zinc-blende BeS (space group F4̄3m) was studied in AM05, where its theoretical width of the largest electronic gap close to EF equals 2.987 eV and its theoretical electronic gap between occupied and empty levels equals 2.987 eV. Experiment gives it a band gap of 5.5 eV.

Within r2SCAN+D3(BJ), VS₂N₃Br₂ (space group P1̄) is found to have a theoretical width of the largest electronic gap close to EF of 0.808 eV and a theoretical electronic gap between occupied and empty levels of 0.808 eV.

Within r2SCAN, the neutral point defect Snᵢ in SnCs₂Cl₆ (space group P3̄m1) (27 atoms/cell) is found to have a theoretical width of the largest electronic gap close to EF of 1.957 eV and a theoretical electronic gap between occupied and empty levels of 1.957 eV. Experimentally, undoped SnCs2Cl6 (Fm-3m) has an optical gap of 4.89 eV (powder, diffuse reflectance).

Within LDA, V₂O₅ (space group P1̄) is found to have a theoretical width of the largest electronic gap close to EF of 1.651 eV and a theoretical electronic gap between occupied and empty levels of 1.651 eV. Measurements on V2O5 (layered bulk V2O5, Pmmn) find an optical gap of 2.35 eV (optical measurement from earlier literature).

Cu substituting for Zn in Mg2ZnS3 (space group Cc) (1 in 6) was studied in PBEsol, where its theoretical width of the largest electronic gap close to EF equals 2.423 eV and its theoretical electronic gap between occupied and empty levels equals 0.000 eV.

The neutral point defect Hᵢ in eldfellite (FeNaS₂O₈) (36 atoms/cell) was studied in DD-PBE0 (remark: not the ground state), where its theoretical width of the largest electronic gap close to EF equals 2.485 eV, its theoretical electronic gap between occupied and empty levels equals 0.856 eV, its net spin magnetization integrated over the cell equals 14 μB and its largest local magnetic moment (spin contribution) equals 4.212 μB.

Within HSE06, Sb substituting for Hg in CdHgZn2Te4 (space group P-4m2) (1 in 4) is found to have a theoretical width of the largest electronic gap close to EF of 0.976 eV and a theoretical electronic gap between occupied and empty levels of 0.000 eV.

The point defect As(O) (next to 2 Ge and 1 Pd) in a sheet of Pd₂GeO₆ (1 out of 30) was studied in r2SCAN, where its theoretical width of the largest electronic gap close to EF equals 0.795 eV and its theoretical electronic gap between occupied and empty levels equals 0.795 eV.

K substituting for Sr (3-fold site) in Sr7H12Cl2 (space group P-6) (1 in 14) was studied in PBEsol, where its theoretical width of the largest electronic gap close to EF equals 3.740 eV and its theoretical electronic gap between occupied and empty levels equals 0.000 eV.

Within evGW@r2SCAN, the point defect Bi(Y) in fergusonite NbYO₄ (space group C2/c) (1 out of 4) is found to have a theoretical width of the largest electronic gap close to EF of 5.038 eV and a theoretical electronic gap between occupied and empty levels of 5.038 eV. As measured, undoped NbYO4 (C2/c) has a band gap of 4.1 eV (powder, absorption edge and luminescence excitation).

Within DD-r2SCANH, the neutral point defect Vac(Se) (site 3 of 3) in Cs₂GeSe₃ (space group C2/m) (36 atoms/cell) is found to have a theoretical width of the largest electronic gap close to EF of 3.188 eV and a theoretical electronic gap between occupied and empty levels of 3.188 eV.

Within r2SCAN, Zr2Ge3SiN8 (space group R3m) is found to have a theoretical width of the largest electronic gap close to EF of 2.308 eV and a theoretical electronic gap between occupied and empty levels of 2.308 eV.